DFT results

Sn₂HfS₆ (space group R3̄), under an applied pressure of 2 GPa by rVV10 (remark: without LO-TO splitting) => ω_max(Γ) 322 cm^-1
Sr₃SSe₂ (space group P3̄m1) by r2SCAN meta-GGA => average volume per atom 30 A^3/atom
GaCoRuZr (space group F4̄3m) by DFT (PBEsol) (remark: without LO-TO splitting) => ω_max(Γ) 228 cm^-1
CsCl-type LiPd (space group Pm3̄m) by DFT (PBEsol) => average volume per atom 13 A^3/atom [experimental value: volume = 13.19 Å³/atom (diffraction)]
BaLuO6Br (space group P312), at 6 GPa by r2SCAN meta-GGA => lattice parameter a 5.366 Å, lattice constant c 5.288 Å, density ρ 6.147 g/cm3, mean nearest-neighbour distance 1.917 Å, distance from oxygen to the closest atom in its first coordination shell 1.781 Å, maximum first-shell bond length around oxygen 1.781 Å
tantalum diselenide (TaSe₂) (space group R3̄m), -0.75% axial strain in the [112̄0] direction by HSE06+D3(BJ) (remark: without LO-TO splitting) => ω_max(Γ) 291 cm^-1
Ag₃RbTe₂ (space group P3̄m1), +1.6% isotropic strain within the (0001) plane by DFT-LDA (remark: doubtful: it relaxed to a cell whose proportions differ from the given one's by over 8%) => average volume per atom 31 A^3/atom [experimental value: unstrained Ag3RbTe2 (C2/m): volume = 28.47 Å³/atom (diffraction)]
Sc2Pd3In2 (space group R-3m) by HSE06 hybrid DFT => average volume per atom 19 A^3/atom
chalcopyrite CuGaSe2 (space group I-42d), +0.75% biaxial strain in the (110) plane by HSE06 hybrid DFT => calculated Eg^dir 1.329 eV, strain energy 0.968 meV/atom, mean in-plane normal stress in the tension-positive convention 0.930 GPa [experimental value: unstrained CuGaSe2 (chalcopyrite, I-42d): band gap = 1.68 eV (300 K)]
HgSiTe (space group Pmmn), on the lattice of HgSiSe by DFT (PBEsol) => mean nearest-neighbour distance 2.679 Å, ⟨d⟩ from the Te site to its 5 NNs 2.744 Å
Al₂In₅P₄As₃ (space group R3m), +1.6% isotropic strain within the (0001) plane by r2SCAN meta-GGA => strain energy 5.723 meV/atom, mean in-plane normal stress in the tension-positive convention 2.215 GPa
SiSnO4 (space group Cmmm) by HSE06 hybrid DFT => average volume per atom 10 A^3/atom
Al₂Au₂SeS₃ (space group Pm) by HSE06+D3 => highest phonon frequency at q = 0 for the cell used in the calculation 505.0 cm^-1, AuAlS₂–AuAlSe₂ mixing energy (Pccm endmembers as reference) 1.119 meV/atom
InNaS₂ (space group R3m), constrained to the NaScS₂ lattice by M06-SX => calculated electronic band gap 3.0 eV [experimental value: unstrained InNaS2 (R-3m): band gap = 2.3 eV]
CsH₂I (space group Pmmn) by DFT (PBEsol) (remark: without LO-TO splitting) => ω_max(Γ) 4073 cm^-1
MoSi2-type AlAu₂ (space group I4/mmm), -1% isotropic strain within the (001) plane by DFT (PBEsol) => average volume per atom 16 A^3/atom
palladium (Pd) (space group Fm3̄m), -0.75% isotropic strain within the (111) plane by r2SCAN meta-GGA => DOS within ~0.2 eV of EF 2.112 states/eV per atom, Fermi-surface average of vF 2.973 10⁵ m/s, direction-averaged ωp 7.419 eV, in-plane Drude plasma frequency 7.545 eV, c-axis unscreened plasma energy 7.160 eV, orientationally averaged ρλ figure of merit 4.389 10⁻¹⁶ Ω m² [experimental value: unstrained Pd (Fm-3m): plasma energy = 6.5 eV (crystalline, Drude fit), plasma energy = 6.5 eV (crystalline, Drude range up to 0.16 eV, damping 0.16 eV, optical)]
Cd₂MgS₂Se (space group Imm2), under an applied pressure of 2 GPa by HSE06 hybrid DFT => lattice parameter a 4.130 Å, lattice parameter b 4.141 Å, lattice constant c 17.43 Å, density ρ 4.370 g/cm3, mean nearest-neighbour distance 2.498 Å, distance from cadmium to the closest atom in its first coordination shell 2.523 Å
In₄GaP₂As₃ (space group Imm2), +1% isotropic strain within the (001) plane by r2SCAN meta-GGA => strain energy 1.456 meV/atom, mean in-plane normal stress in the tension-positive convention 0.881 GPa
LiLaAg2 (space group R-3m) by PET-OMAD-S (machine-learned potential) (remark: without LO-TO splitting) => ω_max(Γ) 338 cm^-1
Ag₂SrTe₂ (space group P3̄m1) by WC => harmonic mean of the directional hole effective masses 0.179 mₑ
Ga3TeSe2 (space group Cm) by HSE06+D3(BJ) => me* 0.28 mₑ
Sn₄InSr (space group C2/m) by r2SCAN meta-GGA => average volume per atom 29 A^3/atom
hexagonal InNi₃, -1.6% axial strain in the [11̄00] direction by DFT (PBEsol) => lowest ω_opt(Γ) (< 0 if imaginary) 86.76 cm^-1
LiNaRb₂Se₂ (space group P4̄m2) by SevenNet-l3i5 (machine-learned potential) => Voigt–Reuss–Hill shear modulus 11.14 GPa, Young's modulus (Voigt–Reuss–Hill average) 28.17 GPa, single-crystal elastic constant C11 39.30 GPa, single-crystal elastic constant C12 8.65 GPa, single-crystal elastic constant C13 13.79 GPa, single-crystal elastic constant C33 28.88 GPa
w-boron arsenide by PET-OMat-S (machine-learned potential) => average volume per atom 14 A^3/atom [experimental value: BAs (F-43m): volume = 13.63 Å³/atom (diffraction)]
V₂TiCN₂ (space group P3̄m1) by r2SCAN+SOC => DOS within ~0.2 eV of EF 0.612 states/eV per atom
ZnMgSSe (space group R3m), +3% isotropic strain within the (101̄0) plane by CHGNet 0.3.0 (machine-learned potential) => strain energy 7.370 meV/atom, mean in-plane normal stress in the tension-positive convention 1.707 GPa
MgCaBaTe₃ (space group Cmcm), -3% isotropic strain within the (100) plane by r2SCAN meta-GGA => maximum first-shell bond length around barium 3.574 Å, lattice strain perpendicular to the (100) planes 1.942 %
MoTi₂ (space group P4/mmm) by SCAN => DOS within ~0.2 eV of EF 1.646 states/eV per atom
PtLi₂Rb₂O₄ (space group C2/m) by SevenNet-0 (machine-learned potential) => Voigt–Reuss–Hill shear modulus 32.33 GPa, Young's modulus (Voigt–Reuss–Hill average) 83.83 GPa, ν (Hill average) 0.297, vL (polycrystal) 4.312 km s⁻¹, aggregate shear-wave velocity VS 2.319 km s⁻¹, ΘD (elastic) 322.8 K
ZrAgNi4 (space group F-43m) by DFT-LDA => average volume per atom 12 A^3/atom